Simulation summary

formula	symmetry	system	method	remark	volume per atom [A^3/atom]	lab value
anticotunnite Mg2Si	-	-1.6% uniaxial strain parallel to [001]	BEEF-vdW	-	19.5	unstrained Mg2Si (Fm-3m): volume 21.34 Å³/atom (diffraction)
BaPb	P-1, No. 2	-	optPBE-vdW	-	38.8	-
Rb2AgAuCl5F	Fmm2, No. 42	-	r2SCAN meta-GGA	-	26.7	-
Zn4S2SeTe	C2	-	r2SCAN meta-GGA	-	22.4	-
UMn2Ge2	I4/mmm, No. 139	ε_biax = +2.4% in the (001) plane	HSE06 hybrid DFT	doubtful	20.1	unstrained UMn2Ge2 (I4/mmm): volume 17.12 Å³/atom (diffraction)
NbWRuNi5	Pmm2, No. 25	-	DFT (PBEsol)	-	12.2	-
ScSi2	I4/mmm	-	PET-OMat-S (machine-learned potential)	-	16.6	ScSi2 (P6/mmm): volume 14.97 Å³/atom (diffraction)
SnS3	P4/nmm	-	DFT (PBEsol)	-	20.4	-